Q: What does r²SCAN give for BaPtTe in No. 194 (remark: without LO-TO splitting)?
A: The highest Γ-point phonon frequency is 128 cm^-1.

Q: What does rev-vdW-DF2 give for Sc3In3Ga2N8 in No. 10 (+2.4% biaxial strain in the (010) plane)?
A: The calculated smallest direct gap is 1.311 eV.

Q: What does PET-OMAD-S+D3(BJ) (machine-learned potential) give for AgI in Cmme (remark: doubtful: it relaxed to a cell whose proportions differ from the given one's by over 8%)?
A: The atomic volume is 29.4 Å^3/atom.
Experiment gives AgI (P6mm) a volume of 34.45 Å³/atom (diffraction).

Q: What does PET-OMAD-S (machine-learned potential) give for PbSiGe2 in No. 12 (on the lattice of SnSiGe2) (remark: without LO-TO splitting)?
A: The highest Γ-point phonon frequency is 380 cm^-1.